Calculated properties

Compound; Space group; Case; Functional; Remark; Result; expt.
CaIrPtGe2; P4/nmm, tetragonal; -; SevenNet-0 (machine-learned potential); -; bulk modulus 116 GPa; -
NbVFe; Pmmn, orthorhombic; 2/2 SL; DFT-PBEsol; -; Debye temperature derived from elastic moduli 434.9 K; -
PbGe5; P21/m, monoclinic; -; r2SCAN-L; -; DOS near E_F (about ±0.4 eV) 0.090 states/eV per atom; -
ZrSnS2TeSe; Pm, monoclinic; 1/1 SL; HISS+SOC; -; DOS near E_F (about ±0.4 eV) 0.134 states/eV per atom; -
TaNbS4; P-3m1, trigonal; 4/4 SL; HSE06+D3(BJ); -; cell volume per atom 17.9 Å3/atom; -
SrAg2Pd; Cmcm, orthorhombic; -; PET-OMAD-S (machine-learned potential); -; ΔH_f -0.28 eV/atom; -
Sr2Y2O4IBr; P4mm, tetragonal; 2/2 SL; vdW-DF2; doubtful: it includes the strain energy of another functional's geometry; ΔH_f -3.23 eV/atom; -
MoWN2; P-6m2, hexagonal; 2/2 SL; DFT-PBEsol; -; cell volume per atom 10.0 Å3/atom; -
Eu2Li2Te2HF; P-4m2, tetragonal; 1/1 SL; DFT-PBEsol; -; "modulus of rigidity (Hill average) 26.97 GPa; isotropic Young's modulus in the Voigt–Reuss–Hill (VRH) scheme 66.67 GPa; highest phonon frequency at q = 0 for the cell used in the calculation 835.1 cm-1; highest spin magnetic moment among all atomic sites 6.729 μB; isotropic Poisson ratio (VRH) 0.236; longitudinal sound velocity v_l (polycrystalline) 3.573 km s⁻¹"; -
CaPbTl2Se2Br2; R3m; 2 + 2 superlattice; r2SCAN+rVV10; -; ΔH_f -1.26 eV/atom; -
Zr2CN; P4/mmm; 1 + 1 superlattice; DFT (r2SCAN); -; bulk modulus 248 GPa; -
LaCuHgAu; Amm2, orthorhombic; 1/1 SL; vdW-DF-C09; -; DOS near E_F (about ±0.4 eV) 0.578 states/eV per atom; -
Fe2Co4ZnSi; P4/mmm, tetragonal; 1/1 SL; DFT (r2SCAN); -; ΔH_f -0.28 eV/atom; -
Te2Se; -; sheet; r2SCAN+rVV10; doubtful; ionization potential (IP) 5.81 eV; -
Co2PtCu3; Amm2, orthorhombic; -; SevenNet-0 (machine-learned potential); -; ΔH_f 0.06 eV/atom; -
Ti2Fe2Ir2AlGa; P-4m2, tetragonal; 1/1 SL; RPA@r2SCAN; -; ΔH_f -0.74 eV/atom; -
Mg4SSe3; I-42m, tetragonal; -; PET-OMAD-S+D3(BJ) (machine-learned potential); -; cell volume per atom 24.4 Å3/atom; -
Cu3Sn; I4/mmm; -; vdW-DF3-opt1; -; cell volume per atom 13.9 Å3/atom; Cu3Sn (Cmcm): volume = 14.29 Å³/atom (293 K, diffraction)
β-cristobalite-type germanium(IV) oxide; I-42d, tetragonal; -; DFT (r2SCAN); doubtful: two programs disagree under PBEsol; m_h* (harmonic average over directions) 2.775 mₑ; -
α-VIr; Cmmm; -; r2SCAN+SOC; -; ΔH_f -0.60 eV/atom; -
Zr8NiPtAl2; P422, tetragonal; -; vdW-DF3-opt2; -; DOS near E_F (about ±0.4 eV) 1.305 states/eV per atom; -
Hf2C; P-3m1, trigonal; -; DFT (LDA); -; DOS near E_F (about ±0.4 eV) 0.737 states/eV per atom; -
SrMg2AsP; Cmmm; 1 + 1 superlattice; B1WC; -; calculated band gap E_g 1.22 eV; -
TiGeO4; I41/a, tetragonal; -; hybrid DFT (HSE06); -; "strong-absorption edge at α = 10 × 10⁴ cm⁻¹ 4.367 eV; R(589 nm) 16.04 %; refractive index at a wavelength of 589 nm 2.336; k at 589 nm 0.000; refractive index at a wavelength of 193 nm 2.701; k at 193 nm 1.266"; -
Fe2Pt2NiAuCu2; P-4m2; 2 + 2 superlattice; r2SCAN+rVV10; doubtful: it includes the strain energy of another functional's geometry; ΔH_f -0.16 eV/atom; -
SrSe2Te; P-421m, tetragonal; -; DFT (r2SCAN); -; electron effective mass 0.92 mₑ; -
SrPt3C; P4mm, tetragonal; -; DFT-PBEsol; -; bulk modulus 168 GPa; -
HfTiInGa; P4mm, tetragonal; -; PET-OMat-S (machine-learned potential); -; "modulus of rigidity (Hill average) 50.97 GPa; isotropic Young's modulus in the Voigt–Reuss–Hill (VRH) scheme 130.8 GPa; elastic stiffness c11 174.4 GPa; elastic stiffness c12 69.02 GPa; elastic stiffness c13 63.24 GPa; elastic stiffness c33 164.2 GPa"; -
In8BiSb; P-3m1, trigonal; 1/1 SL; WC+SOC; -; calculated band gap E_g 0.00 eV; -
lutetium monogermanide; Cmcm, orthorhombic; -; optB88-vdW; -; cell volume per atom 21.6 Å3/atom; -
IrRh2Ga3; P4/mmm, tetragonal; -; PET-OMat-S (machine-learned potential); -; "modulus of rigidity (Hill average) 56.83 GPa; isotropic Young's modulus in the Voigt–Reuss–Hill (VRH) scheme 154.8 GPa; elastic stiffness c11 251.3 GPa; elastic stiffness c12 151.0 GPa; elastic stiffness c13 162.4 GPa; elastic stiffness c33 232.3 GPa"; -
NiAs-type SnCu; P63/mmc; -; hybrid DFT (HSE06); -; cell volume per atom 18.9 Å3/atom; volume = 19.33 Å³/atom (diffraction)